* Si2N2O (space group Cmc21), -1% biaxial strain in the (001) plane: PBEsol static dielectric constant 6.2 [measured: unstrained Si2N2O (Cmc21): static permittivity 6.17 (dielectric measurement at 1 MHz)]
* cubic boron arsenide: LAK (remark: without LO-TO splitting) highest zone-center phonon frequency 702 cm⁻¹ [measured: highest zone-centre phonon 698 cm⁻¹ (zinc blende, single crystal, 294 K, Raman spectroscopy)]
* In4Sb3N (space group P-43m): PET-OMat-S (machine-learned potential) (remark: without LO-TO splitting) highest zone-center phonon frequency 379 cm⁻¹
* tetragonal intermetallic NiCu (space group I4₁/amd), +2.25% (001) biaxial strain: PBE (remark: doubtful) mean in-plane stress, positive in tension 2.758 GPa
* tetragonal SnSiC₂ (space group P-4m2), -3% (110) biaxial strain: PBEsol volume 12.4 Å³ per atom
* Al2O3 (space group R3m), -1.5% uniaxial strain along [11-20]: rigid-ion Morse (force field) energy relative to the unstrained cell 1.165 meV/atom, uniaxial stress, positive in tension -2.955 GPa
* orthorhombic FeNiB₂ (iron nickel boride) (space group Pmc2₁): LDA volume 7.5 Å³ per atom
* tetragonal Na₆AsPSe₈ (space group P-4), +0.75% (001) biaxial strain: PBEsol computed smallest direct gap 0.601 eV
* Zr2SiN4 (space group Fd-3m): PBEsol volume 11.7 Å³ per atom
* ZrTiS₂Se₂, 2D form, +0.5% uniaxial strain along the shortest lattice vector: PBE electron affinity 5.44 eV
* AgBiV4O12 (space group P-1): PBE volume 15.7 Å³ per atom
* zinc-blende HgSe (space group F-43m), +4.5% biaxial strain in the (001) plane: PBEsol density 7.931 g/cm³, mean distance to the nearest neighbour 2.677 Å, shortest distance from Hg to its first shell of neighbours 2.677 Å, longest distance from Hg to its first shell of neighbours 2.677 Å, strain normal to the (001) plane -7.078 % [measured: unstrained HgSe (zincblende, F-43m): density 8.27 g/cm³]